First-principles data

Formula	Space group	Case	Method	Remark	Result	measured
AlGa5N6	Cm, no. 8	-	PET-OMat-S (machine-learned potential)	-	bulk modulus 172 GPa	-
Ag3Zn2	R-3m	-	PET-MAD-S 1.6 (machine-learned potential)	without LO-TO splitting	top optical phonon 188 cm-1	-
MoO6W	-	two-dimensional crystal, +2.4% uniaxial strain along the shortest lattice vector, other dimensions fixed	PBEsol	doubtful	electron affinity 7.01 eV	-
willemite-II Si3N4	I-43d	-	HSE06@PBE	-	calculated band gap 5.56 eV	Si3N4 (amorphous): band gap = 5.0 eV (stoichiometric)
wurtzite CdO	P63mc, no. 186	-	SCAN	-	volume 16.3 Å³/atom	CdO (Fm-3m): volume = 12.94 Å³/atom (diffraction)
Ga4S3Se	P3m1, no. 156	+1.5% biaxial strain parallel to (0001)	LDA	-	calculated smallest direct gap 0.823 eV	-
cubic O3SrV	Pm-3m, no. 221	moments aligned ferromagnetically	PW91	-	density of states within about 0.4 eV of the Fermi level 0.346 states/eV per atom; spin polarisation near the Fermi level 22.16 %	-
MgZn2Te3	Pmm2	-	PBE	-	energy of formation -0.59 eV/atom	-